{"formula": "X2-Sc2SiO5", "sg": "C2/c", "xc": "RS-DDH", "calculated maximum gap around the Fermi energy [eV]": 7.186, "calculated HOMO-LUMO gap [eV]": 7.186}
{"formula": "PtAgScO4", "sg": "Imma, orthorhombic", "xc": "AM05", "calculated maximum gap around the Fermi energy [eV]": 0.953, "calculated HOMO-LUMO gap [eV]": 0.953}
{"formula": "hexagonal GaTe", "case": "Sc_Ga defect, 1 in every 16 substituted", "experiment": "GaTe (P63/mmc): smallest direct gap 1.45 eV (film, optical transmission)", "xc": "DFT (LDA)", "calculated maximum gap around the Fermi energy [eV]": 0.262, "calculated HOMO-LUMO gap [eV]": 0.262}
{"formula": "chalcopyrite ZnSiAs2", "sg": "I-42d", "case": "Ge substituting for Zn, 6.25% Ge", "experiment": "undoped ZnSiAs2 (I-42d): band gap 1.7 eV", "xc": "DFT-PBEsol", "calculated maximum gap around the Fermi energy [eV]": 0.339, "calculated HOMO-LUMO gap [eV]": 0.000}
{"formula": "BaCs2I4", "sg": "C2/m, monoclinic", "xc": "DFT-HSE06", "calculated maximum gap around the Fermi energy [eV]": 4.429, "calculated HOMO-LUMO gap [eV]": 4.429}
{"formula": "Ba2GeO2Te2", "sg": "P2_1/m, monoclinic", "case": "neutral V_Te defect (site 1 of 2), 28 atoms per supercell", "xc": "DFT-HSE06", "calculated maximum gap around the Fermi energy [eV]": 2.020, "calculated HOMO-LUMO gap [eV]": 2.020}
{"formula": "B-V2O5", "experiment": "V2O5 (Pmmn): band gap 2.3 eV", "xc": "DD-PBE0", "calculated maximum gap around the Fermi energy [eV]": 2.349, "calculated HOMO-LUMO gap [eV]": 2.349}
{"formula": "BiTaO4", "sg": "P-1", "case": "Ni substituting for Ta (site 1 of 2), 1 in 4", "experiment": "undoped BiTaO4 (P-1): band gap 3.06 eV (powder, UV-vis diffuse reflectance)", "xc": "B1WC", "calculated maximum gap around the Fermi energy [eV]": 1.894, "calculated HOMO-LUMO gap [eV]": 1.036, "total spin moment per cell [μB]": 1, "max. atomic spin moment ms [μB]": 0.279}
{"formula": "tetragonal HfSrO3", "sg": "I4/mcm, tetragonal", "case": "Sb_Hf defect, 1 in every 6 substituted", "experiment": "undoped HfSrO3 (cubic perovskite, Pm-3m): band gap 6.1 eV", "xc": "DFT-HSE06", "remark": "doubtful: the run may have ended in a false, metastable or unconverged electronic or spin state", "calculated maximum gap around the Fermi energy [eV]": 3.463, "total spin moment per cell [μB]": 0.000, "max. atomic spin moment ms [μB]": 0.000}
{"formula": "SnSSe", "case": "neutral Sn vacancy (next to 4 S and 2 Se) in a sheet, 24-atom cell", "xc": "HISS", "calculated maximum gap around the Fermi energy [eV]": 1.341, "calculated HOMO-LUMO gap [eV]": 1.341}
{"formula": "chalcopyrite GaAgS2", "case": "In_Ga defect, 1 in every 8 substituted", "experiment": "undoped GaAgS2 (chalcopyrite, I-42d): band gap 2.55 eV", "xc": "GW (G0W0 from HSE06)", "calculated maximum gap around the Fermi energy [eV]": 2.256, "calculated HOMO-LUMO gap [eV]": 2.256}
{"formula": "wolframite-type TaScO4", "case": "Ge_O defect (next to 2 Sc and 1 Ta), 1 in every 16 substituted", "xc": "HISS", "calculated maximum gap around the Fermi energy [eV]": 2.355, "calculated HOMO-LUMO gap [eV]": 1.578}
{"formula": "RbBrF2", "sg": "P6_3/mmc, hexagonal", "case": "Se_Br defect, 1 in every 8 substituted", "xc": "DFT-HSE06", "calculated maximum gap around the Fermi energy [eV]": 1.963, "calculated HOMO-LUMO gap [eV]": 0.718, "total spin moment per cell [μB]": 1, "max. atomic spin moment ms [μB]": 0.535}
{"formula": "Ba2SeH2", "sg": "P-3m1, trigonal", "case": "neutral H_i defect, 30 atoms per supercell", "xc": "DFT-HSE06", "calculated maximum gap around the Fermi energy [eV]": 3.022, "calculated HOMO-LUMO gap [eV]": 0.000}
{"formula": "Na3TeH", "sg": "P6_3/mmc, hexagonal", "case": "I_Te defect, 1 in every 6 substituted", "xc": "DFT-HSE06", "calculated maximum gap around the Fermi energy [eV]": 3.093, "calculated HOMO-LUMO gap [eV]": 0.000}
{"formula": "Al2B3P4As", "sg": "R3m, rhombohedral", "xc": "rev-vdW-DF2", "calculated maximum gap around the Fermi energy [eV]": 0.499, "calculated HOMO-LUMO gap [eV]": 0.499}